crystal	symmetry	system	functional	remark	result	measured
rhombohedral AlGaAsSb	R3m, no. 160	-0.8% biaxial strain in the (0001) plane	DFT-PBE	without LO-TO splitting	highest-frequency Γ mode without LO–TO splitting 317 cm⁻¹	-
hexagonal AlAu2Mg	P6_3/mmc, no. 194	-2% uniaxial strain along [0001]	DFT-PBE	doubtful	total energy per atom referenced to zero strain 3.576 meV atom⁻¹	-
hexagonal VTa5N6	P-6, no. 174	-0.5% uniaxial strain along [1-100]	DFT-r2SCAN	-	N(E) within ~0.4 eV of E_F 0.155 states/eV per atom; total energy per atom referenced to zero strain 0.423 meV atom⁻¹; axial stress under uniaxial loading (tensile positive) -2.230 GPa	-
4H-SiC	P63mc	-	GW (G0W0@PBEsol)	-	calculated bandgap energy 3.13 eV	band gap = 3.26 eV (4H polytype)
VNiAu	Imm2	-	DFT-PBEsol	-	N(E_F) 0.739 states/eV per atom; average Fermi velocity 3.184 10⁵ m/s	-
orthorhombic Zn3Be2SeTe4	Imm2, no. 44	-	PET-MAD-S 1.6 (machine-learned potential)	-	lowest Γ-point phonon frequency excluding acoustic modes (imaginary reported as negative) 49.93 cm⁻¹	-
h-boron nitride	-	+2% biaxial strain in the (0001) plane	DFT (LDA)	-	electron band mass 0.50 m₀	-
SiGe	Pmm2	-	DFT-PBEsol	-	S-wave velocity of the polycrystalline material 3.775 km/s; Debye temperature derived from elastic moduli 447.7 K	-
monoclinic Ta2LuYO8	P2, no. 3	-	DFT (LDA)	-	E_f -3.70 eV per atom	-
tetragonal TiHfSr2O6	P4/mmm, no. 123	+1% biaxial strain in the (001) plane	DFT-PBEsol	-	a 5.696 angstrom; c-axis lattice parameter 4.000 angstrom; D_calc 6.367 g/cm^3; mean nearest-neighbour distance 2.149 angstrom; shortest O–X distance (X in the first shell) 1.962 angstrom; maximum first-shell bond length around oxygen 2.066 angstrom	-
beta-bismuth orthotantalate	-	at 5 GPa	DFT-PBEsol	-	calculated bandgap energy 2.79 eV	BiTaO4 (P-1) at ambient pressure: band gap = 2.77 eV (powder, UV-visible diffuse reflectance)
MgZn2O3	C2/m	-1.5% biaxial strain in the (001) plane	DFT-PBEsol	-	maximum first-shell bond length around oxygen 2.128 angstrom; strain perpendicular to the (001) plane 1.063 %	-
rhombohedral AlBiO3	R3m, no. 160	-	PW91	-	V/N 11.5 Å³/atom	-
tetragonal AlIn2P3	I-4m2, no. 119	on the lattice of In2AlAs3	PBE0@PBE	-	calculated minimum direct band gap 1.750 eV	-
tetragonal TaAlPb2O6	P4/mmm, no. 123	-	DFT-PBE	-	harmonic average of the effective mass of holes over crystal directions 0.470 m₀	-
rhombohedral TiZrCa2O6	R3m, no. 160	-	DFT-PBEsol	-	E_f -3.23 eV per atom	-
Bi2Se3	Pnma	-	PBE+D3(BJ)	-	a 11.66 angstrom; b 4.120 angstrom; c-axis lattice parameter 11.43 angstrom; D_calc 7.924 g/cm^3; mean nearest-neighbour distance 2.813 angstrom; shortest Se–X distance (X in the first shell) 2.763 angstrom	a = 11.83, b = 4.09, c = 11.62 Å (diffraction, on the paper's own axes); Bi2Se3 (R-3m): density = 7.51 g/cm³ (298 K)
elpasolite cesium lithium lanthanum chloride	-	+0.75% shear strain between [001] and [110]	DFT-HSE06	-	calculated minimum direct band gap 6.338 eV	-
trigonal Zn6SeS2Te3	P31m, no. 157	+0.8% biaxial strain in the (0001) plane	PET-OMat-S (machine-learned potential)	-	lowest Γ-point phonon frequency excluding acoustic modes (imaginary reported as negative) 45.57 cm⁻¹	-
monoclinic Ni2ZrHfSi4	Pm, no. 6	-	DFT-PBEsol	-	shortest Si–X distance (X in the first shell) 2.343 angstrom; maximum first-shell bond length around silicon 2.917 angstrom	-
trigonal AlBCSe	P3m1, no. 156	-	r²SCAN+rVV10	-	V/N 12.5 Å³/atom	-
orthorhombic calcium carbonate	Pnma, no. 62	-2% uniaxial strain along [001]	DFT-PBE	-	total energy per atom referenced to zero strain 0.728 meV atom⁻¹; axial stress under uniaxial loading (tensile positive) -0.756 GPa	-
monoclinic Eu2BO3Br	P2_1/c, no. 14	-	PBE+U	-	a 4.322 angstrom; b 9.219 angstrom; c-axis lattice parameter 13.21 angstrom; angle between the a and c axes of the conventional cell 99.60 degrees	-
orthorhombic VMoTi2Si4	Pmm2, no. 25	-	LDA (VWN)	-	N(E) within ~0.2 eV of E_F 0.602 states/eV per atom	-
V3Co	Pm-3n	-	optB86b-vdW	doubtful	N(E) within ~0.2 eV of E_F 0.800 states/eV per atom	-
O3-potassium chromium disulfide	-	-3.6% biaxial strain in the (0001) plane, other dimensions held	DFT-PBEsol	-	largest on-site spin moment 2.684 Bohr magnetons; total energy per atom referenced to zero strain 28.52 meV atom⁻¹; avg. in-plane stress (+ = tension) -6.603 GPa	unstrained KCrS2 (R-3m): ordered moment = 3.04 μB (for Cr, by neutron scattering)
rhombohedral Ni4GeSi3	R3, no. 146	-	MACE-MPA-0 (machine-learned potential)	-	bulk modulus 174 GPa	-
CuRhAs	P-62m	-	PET-OMat-S (machine-learned potential)	-	lowest Γ-point phonon frequency excluding acoustic modes (imaginary reported as negative) 81.00 cm⁻¹	-
In2GaAs2Sb	Imm2	+0.75% biaxial strain in the (001) plane	DFT-PBE	-	total energy per atom referenced to zero strain 0.697 meV atom⁻¹; avg. in-plane stress (+ = tension) 0.518 GPa	-
wurtzite GaP	P63mc	-	PBE0@PBE	-	calculated bandgap energy 2.70 eV	GaP (P63mc): band gap = 2.19 eV (nanostructure, film, 10 K, photoluminescence excitation)
tetragonal NbMnO4	I-4m2, no. 119	-	DFT-PBEsol	-	N(E) within ~0.2 eV of E_F 0.253 states/eV per atom; near-E_F spin polarization 81.68 %; largest on-site spin moment 3.278 Bohr magnetons	-
hexagonal SiSn	P6_3mc, no. 186	-	PET-OMat-S (machine-learned potential)	-	E_f 0.15 eV per atom	-